Compound & Space group & Case & Functional & Remark & Result & observed \\
\hline
La3Fe5TiO14 & P321 & - & PBE+U & - & volume 14 Å³ per atom & - \\
Mo$_3$NbS$_8$ & Imm2, No. 44 & - & PBE+D3(BJ) & - & lattice constant a 3.189 Å; lattice constant b 23.82 Å; lattice constant c 5.527 Å; density 5.039 g/cm³; mean distance to the nearest neighbour 2.408 Å; shortest distance from Nb to its first shell of neighbours 2.433 Å & - \\
brookite TiO$_2$ & Pbca, No. 61 & -3% strain applied along the [010] axis & rigid-ion Morse (force field) & - & volume 11 Å³ per atom & unstrained TiO2 (Pbca): volume = 10.72 Å³/atom (diffraction) \\
ZrHfS$_4$ & P$\bar{4}$m2, No. 115 & - & DFT-PBEsol & - & calculated band gap 0.7 eV & - \\
SnSi$_4$C$_3$Ge$_2$ & P3m1, No. 156 & - & vdW-DF-cx & doubtful: it includes the strain energy of another functional's geometry & energy of formation 0.1 eV per atom & - \\
Hf$_2$ZrSiO$_8$ & Pm, No. 6 & - & DFT-PBEsol & - & energy of formation -3.3 eV per atom & - \\
Sc$_4$AlN$_5$ & R$\bar{3}$m, No. 166 & - & DFT-PBEsol & - & energy of formation -1.9 eV per atom & - \\
WO$_2$ & P2$_1$/c, No. 14 & - & DFT-r2SCAN & - & volume 10 Å³ per atom & volume = 11.09 Å³/atom (diffraction) \\
Ga2NP & P-4m2 & - & DFT-PBEsol & - & volume 15 Å³ per atom & - \\
ZrPbO$_3$ & Pm$\bar{3}$m, No. 221 & with the lattice vectors of PbTiO$_3$ & optB88-vdW & - & calculated smallest direct gap 2.515 eV & - \\
rutile VO$_2$ & - & +2% strain applied along the [100] axis & DFT-PBEsol & - & net moment 0.3 μB per atom & - \\
Janus SnSSe & - & -0.8% biaxial strain parallel to (0001) & PET-OMat-S+D3(BJ) (machine-learned potential) & - & volume 24 Å³ per atom & - \\
Mg$_4$Se$_3$Te & P3m1, No. 156 & - & SevenNet-0+D3(BJ) (machine-learned potential) & - & volume 28 Å³ per atom & - \\
MgZn4S4Se & R3m & +1.5% biaxial strain in the (10-10) plane, other dimensions held & DFT-PBEsol & - & mean electron mass 0.16 electron masses & - \\
HfGeSi$_4$N$_8$ & Pm, No. 6 & - & DFT-PBEsol & - & static permittivity 10 & - \\
AlB$_2$N$_2$P & P3m1, No. 156 & - & MACE-MPA-0 (machine-learned potential) & - & elastic constant C44 102.0 GPa; Poisson's ratio (Hill average) 0.320; Vickers hardness (empirical estimate) 13.01 GPa; longitudinal speed of sound in a polycrystal 10.14 km/s; transverse speed of sound in a polycrystal 5.217 km/s; elastic Debye temperature 823.9 K & - \\
Pt$_4$RuMoSi$_6$ & Pm, No. 6 & sheared by +1.12% between the [010] and [001] axes & RPBE & - & density of states within about 0.4 eV of the Fermi level 0.289 states/eV per atom & - \\
InGaO3 & R32 & +1% biaxial strain in the (0001) plane & DFT-PBEsol & - & lattice constant a 5.337 Å; lattice constant c 13.79 Å; density 6.814 g/cm³; mean distance to the nearest neighbour 2.040 Å; shortest distance from In to its first shell of neighbours 2.101 Å; longest distance from In to its first shell of neighbours 2.287 Å & - \\
MgS & F-43m & - & PET-OMat-S (machine-learned potential) & - & longitudinal speed of sound in a polycrystal 6.340 km/s; transverse speed of sound in a polycrystal 3.111 km/s; elastic Debye temperature 365.1 K & - \\
Mn2NF2Cl & Pmmm & - & DFT-PBEsol & not the ground state & net moment 1.1 μB per atom & - \\
SrAl4 & I4/mmm & +1.6% biaxial strain in the (100) plane, other dimensions held & DFT-PBEsol & without LO-TO splitting & top optical phonon 348 cm⁻¹ & - \\
Pb2HfTiO6 & R3m & - & DFT-PBE & - & volume 14 Å³ per atom & - \\
TaNbAl6 & C2/m & - & MACE-MPA-0 (machine-learned potential) & without LO-TO splitting & top optical phonon 371 cm⁻¹ & - \\
m-ZrO$_2$ & - & -3% biaxial strain parallel to (001) & DFT-PBEsol & - & mean electron mass 1.93 electron masses & - \\
NbTi$_4$N$_5$ & R$\bar{3}$m, No. 166 & -0.8% strain applied along the [0001] axis & DFT-PBEsol & - & lattice constant a 2.996 Å; lattice constant c 36.68 Å; density 6.190 g/cm³; mean distance to the nearest neighbour 2.108 Å; shortest distance from Nb to its first shell of neighbours 2.184 Å; longest distance from Nb to its first shell of neighbours 2.184 Å & - \\
AlIn$_2$Cu$_3$O$_6$ & C2/m, No. 12 & - & CHGNet 0.3.0 (machine-learned potential) & - & volume 13 Å³ per atom & - \\
BiSe$_2$ & Pa$\bar{3}$, No. 205 & - & PBE+D3(BJ) & - & energy relative to the C2/m structure 209.4 meV/atom & - \\
B2 TiCu & Pm-3m & - & DFT-PBE & doubtful & density of states within about 0.2 eV of the Fermi level 0.754 states/eV per atom; spin polarisation near the Fermi level -6.77 % & - \\
Sc$_2$Si$_2$O$_7$ & C2/m, No. 12 & with the lattice vectors of Er$_2$Si$_2$O$_7$ & DFT-HSE06 & - & calculated band gap 5.7 eV & - \\
AuCuHg2Si2 & F222 & - & SevenNet-l3i5 (machine-learned potential) & - & volume 18 Å³ per atom & - \\
Nb$_3$Ag$_2$S$_6$Te & Amm2, No. 38 & - & DFT (LDA) & - & density of states within about 0.4 eV of the Fermi level 0.377 states/eV per atom & - \\
Ge$_2$SiN$_4$ & P2$_1$/m, No. 11 & - & HSE06@PBE & - & calculated band gap 4.6 eV & - \\